Simulation summary

Measurements on bulk HfO2 (phase not stated) find a band gap of 6.0 eV. According to HSE06@PBE, rutile HfO$_{2}$(001) (space group No. 136) (d$_{slab}$ = 19.4 Å) has a calculated band gap of 5.3 eV.
Measurements on MgZnO2 (alloy, P63mc) find a band gap of 4.5 eV (film). According to PBE0@PBE, MgZnO$_{2}$ (space group No. 156) has a calculated maximum bandgap in the neighbourhood of the Fermi energy of 3.865 eV and a calculated electronic gap between occupied and empty levels of 3.865 eV.
According to r2SCAN+SOC, the point defect Au$_\text{Ag}$ in Ag (sublattice concentration 1/27) (remark: doubtful: it includes the strain energy of another functional's geometry) has a substitution energy of -0.2 eV.
Measurements on SnO2 (P42/mnm) find an ionisation energy of 7.9 eV. At the PBE0@PBE level, SnO$_{2}$(10-10) (space group No. 152) (d$_{slab}$ = 10.6 Å) shows a valence band maximum below the vacuum level of 9.4 eV.
At the LDA level, Cd3Zn5S8 (space group Pm) shows a mean Cd–neighbor distance (4 nearest neighbors) of 2.472 Å.
According to PBEsol, Sc$_{3}$AlO$_{6}$ (space group No. 146) (remark: doubtful) has an average electron effective mass of 2.42 m_e.
At the RPBE level, MgTe$_{3}$(100) (space group No. 113) (d$_{slab}$ = 11.7 Å) (remark: doubtful: the cells may differ in a second way, such as a distortion that only some of them made, so their differences needn't come from the stated change) shows a valence band maximum below the vacuum level of 5.0 eV.
According to PBE+D3(BJ), a neutral S-on-Sn antisite in NbSnS2Se2 (space group P3m1) (24-atom cell) has a D(E) averaged from about 0.4 eV below to about 0.4 eV above E$_{F}$ of 0.339 states/eV per atom.
At the PBEsol level, the point defect V$_\text{P}^{0}$ in GaP (space group No. 166) (28 atoms/cell) shows an average outward displacement of the defect's nearest neighbors of -0.256 Å and a largest displacement magnitude among host-lattice atoms of 0.444 Å.
At the LDA level, the (100) surface of Al2BN3 (space group Cmc21) (13.4 Å film) shows an electron affinity (EA) of 2.3 eV.
At the PBE+D3(BJ) level, the point defect Zr$_\text{Hf}$ (next to 4 S and 2 Se) in HfSSe (space group No. 10) (biaxial ε$_{∥}$ = -3% in (100) (parent hex. {0001}), 1/8 substitution) shows a lattice parameter along the a axis of 6.017 Å, a unit cell dimension b of 3.548 Å, a c of 6.130 Å, a mean dopant–neighbour distance over the 6 closest atoms of 2.578 Å and a volumetric strain based on volume per atom of -0.039 %.
As measured, Ga4As3P (alloy, F-43m) has a band gap of 1.72 eV (film, photoluminescence). At the HSEsol level, Ga$_{4}$As$_{3}$P (space group No. 215) shows a calculated maximum bandgap in the neighbourhood of the Fermi energy of 1.259 eV and a calculated electronic gap between occupied and empty levels of 1.259 eV.
At the PBE level, the point defect V$_\text{N}^{0}$ (site 1 of 7) in Hf$_{7}$ZrCN$_{7}$ (space group No. 1) (32 atoms/cell) shows a D(E) averaged from about 0.4 eV below to about 0.4 eV above E$_{F}$ of 0.253 states/eV per atom.
At the r2SCANh level, the point defect Si$_\text{B}$ (site 2 of 2) in Al$_{2}$BAs$_{3}$ (space group No. 156) (sublattice concentration 1/6) shows a calculated maximum bandgap in the neighbourhood of the Fermi energy of 0.279 eV and a calculated electronic gap between occupied and empty levels of 0.000 eV.
At the PBEsol level, a neutral O vacancy (1-fold site) in PbVO3 (space group P4mm) (30-atom cell) shows an average outward displacement of the defect's nearest neighbors of 0.296 Å and a largest displacement magnitude among host-lattice atoms of 0.296 Å.
According to PBEsol, the point defect V$_\text{C}^{0}$ (site 2 of 3) in SnC (space group No. 186) (36 atoms/cell) (remark: doubtful) has a calculated maximum bandgap in the neighbourhood of the Fermi energy of 0.302 eV.
At the PBEsol level, MoGeSi (space group I4mm) shows a cell volume per atom of 14 A^3/atom.
According to r2SCANh, SnGeSi$_{14}$ (space group No. 38) (remark: doubtful: it includes the strain energy of another functional's geometry) has a mixing enthalpy with respect to I-42m GeSi$_{7}$ and I-42m SnSi$_{7}$ of 5.075 meV atom⁻¹.
At the HSE03 level, RbKBrI(110) (space group No. 123) (d$_{slab}$ = 3.5 Å) shows a valence band maximum below the vacuum level of 6.2 eV.
At the PBE level, TiTaSi$_{4}$(010) (space group No. 11) (d$_{slab}$ = 3.6 Å) shows a surface energy γ of 1.6 J/m^2.
According to PET-OMAD-S+D3(BJ) (machine-learned potential), hexagonal CrSi$_{2}$(0001) (d$_{slab}$ = 12.6 Å) has a surface energy γ of 2.8 J/m^2.
At the LDA level, a (100) film of MnP (about 8 Å thick, with As for the outermost P) (remark: doubtful) shows a calculated band gap of 0.0 eV.
According to r2SCAN, WMo$_{5}$(100) (space group No. 12) (d$_{slab}$ = 7.7 Å) has a mean distance to the closest neighbouring atom of 2.583 Å, a distance between the top and bottom atomic planes of the slab of 6.125 Å and a smallest interatomic separation of 2.538 Å.
According to PBE+D3(BJ), AuCu$_{2}$(11-20) (space group No. 164) (d$_{slab}$ = 4.1 Å) has a D(E) averaged from about 0.2 eV below to about 0.2 eV above E$_{F}$ of 0.315 states/eV per atom.
According to SevenNet-l3i5 (machine-learned potential), Al_i[0] in AlCl3 (space group R-3c) (32-atom supercell, Cl-rich conditions) has a formation energy E$_{f}$ of 7.5 eV.
At the LDA level, a neutral Al vacancy in wurtzite AlN (space group P63mc) (36-atom cell, Al-rich) (remark: doubtful: it includes the strain energy of another functional's geometry) shows a formation energy E$_{f}$ of 10.1 eV.
At the PBEsol level, RbInS2 (space group I-42d) shows a lattice parameter along the a axis of 7.362 Å, a c of 8.753 Å, a D$_{calc}$ of 3.702 g/cm3, a mean distance to the closest neighbouring atom of 2.664 Å and a smallest interatomic separation of 2.466 Å.
According to SevenNet-0+D3(BJ) (machine-learned potential), the indium gallium aluminum nitride InGaAl4N6 (space group No. 6) has a G$_{VRH}$ of 91.50 GPa, a VRH-averaged elastic modulus E of 236.8 GPa, a frequency of the highest optical mode at Γ in the computed cell of 760.1 cm^-1 and a mixing enthalpy with respect to Pm GaAl$_{2}$N$_{3}$ and Pm InAl$_{2}$N$_{3}$ of 12.84 meV atom⁻¹.
According to PBE, Ti$_{4}$C$_{3}$N(11-20) (space group No. 166) (d$_{slab}$ = 7.6 Å) has a D(E) averaged from about 0.2 eV below to about 0.2 eV above E$_{F}$ of 0.334 states/eV per atom.
In experiments on LaRu2Si2 (I4/mmm), the band gap is 0 eV (ThCr2Si2 type, a metal, no gap). At the r2SCAN level, LaRu$_{2}$Si$_{2}$ (space group No. 139) shows a calculated band gap of 0.0 eV.
At the PBE0@PBE level, the (110) surface of zinc-blende SiGe (space group F-43m) (7.9 Å film, hydrogen-capped) shows an electron affinity (EA) of 2.7 eV.
According to PBEsol, the point defect V$_\text{O}^{0}$ (next to 2 Ir and 1 W) in IrWO$_{5}$ (space group No. 38) (supercell size: 28 atoms, reference: pure elements) (remark: doubtful: it includes the strain energy of another functional's geometry) has a formation energy E$_{f}$ of 2.6 eV.